Crystal; Symmetry; Case; Functional; Remark; Valence band maximum below the vacuum level [eV]; expt.
B1 MgTe(001); -; thickness t = 9.0 Å; PBE; -; 5.04; -
rutile HfO2(001); P42/mnm; thickness t = 19.4 Å; r2SCAN; -; 5.97; -
CaAl2Si2-type Cd2BaAs2(10-11); -; thickness t = 10.4 Å; PBEsol; -; 4.39; -
rhombohedral ordered Ga0.6Al0.4As(11-20); R3m; thickness t = 8.1 Å; PBE+D3(BJ); -; 5.02; -
scheelite-type VLuO4(001); I41/a; thickness t = 5.5 Å; PBE; -; 7.38; -
zircon-type BNbO4(110); -; thickness t = 8.8 Å; PBEsol; -; 7.90; -
rhombohedral CdPbSeTe(11-20); R3m; thickness t = 8.7 Å; PBE; -; 5.11; -
InAlSb2; R3m; (11-20) surface, 9.0 Å film; PBEsol; -; 4.77; -
orthorhombic ordered Ba0.2Sr0.8O(010); Immm; thickness t = 5.2 Å; PBE; -; 3.26; -
HfZrN2Cl2; -; In substituting for Zr in a sheet, 1 in 4; PBE; doubtful; 6.83; -
trigonal MoSeTe; P-3m1; 2D form, layer count 1; LDA; doubtful; 5.10; -
ordered In0.75Ga0.25Se; -; 2D form; PBE+D3(BJ); doubtful; 5.98; -
Ga2TeSe; R3m; sheet, 1 layer; HSE06@PBE; doubtful; 5.42; -
GaP(110); -; thickness t = 9.6 Å; HSE06@PBE; -; 5.75; ionisation energy 6.01 eV ((110) face)
Ga2AlNP2; Imm2; (100) surface, 7.2 Å film; PBE; -; 5.08; -
orthorhombic MnSeO3(100); Pnma; thickness t = 6.0 Å; r2SCAN; not the ground state; 5.80; -
monoclinic ordered Mg0.25Zn0.75O(010); Cm; thickness t = 6.5 Å; HSE06@PBE; -; 7.39; -
As; -; 2D form; PBEsol; doubtful: the cell's symmetry or starting geometry may have kept it from a lower structure; 4.10; -
cubic Mg2Si(111); Fm-3m; thickness t = 7.3 Å; HSE06@PBE; -; 3.67; -
Al4C2Si; -; film, in (11-20) orientation,, around 7 Å in thickness, indices relative to the ordered structure's axes; PBE+D3(BJ); -; 4.15; -
HfTiSe4; P21/m; (010) surface, 7.7 Å film; RPBE; -; 5.84; -
LaBiO2I2; -; As substituting for Bi in a sheet, 1 in 4; PBE; doubtful; 6.41; -
monoclinic CsBSe3(001); P21/c; thickness t = 5.9 Å; PBE; -; 4.52; -
wurtzite BN(11-20); -; thickness t = 3.8 Å; HSE06@PBE; -; 7.00; -
stishovite (SiO2); P42/mnm; (110) facet, thickness t = 5.9 Å; LDA; -; 8.44; SiO2 (amorphous): ionisation energy 9.4 eV
orthorhombic SnHfO4(010); Cmmm; thickness t = 10.2 Å; PBEsol; -; 7.02; -
rhombohedral ordered SnS0.5Te0.5(11-20); R-3m; thickness t = 8.5 Å; PBEsol; -; 4.53; -
Bi3SbSe6; -; 2D form; PBEsol; doubtful; 5.75; -
trigonal ordered Ga0.5Al0.5N(11-20); P3m1; thickness t = 6.3 Å; PBE0@PBE; -; 7.11; -
trigonal ordered Hf0.75Ti0.25S2; P-3m1; 2D form, 2 monolayers; PBE+D3(BJ); -; 6.18; -
tetragonal AlGa2P3(100); I-4m2; thickness t = 7.7 Å; PBEsol+D3(BJ); -; 5.50; -
monoclinic PtSnSe4; P2/m; 2D form, layer count 1; LDA; -; 5.62; -